Computed values

According to HSE06, RbCuZrSe3 [Cmcm] has a lattice constant a of 3.919 Å, a lattice parameter b of 15.441 Å and a unit cell dimension c of 10.213 Å. In experiments on it, a = 3.895 Å (single crystal, 293 K, single-crystal X-ray diffraction, on the paper's own axes).
At the rVV10 level, infinite-layer LaNiO2 shows a heat of formation of -2.35 eV per atom.